Calculated properties

[r2SCAN+D3(BJ)] ytterbium dibromide (space group P-3m1): V/N = 31.7 Å³/atom [observed: YbBr2 (Pnnm): volume 33.46 Å³/atom (diffraction)]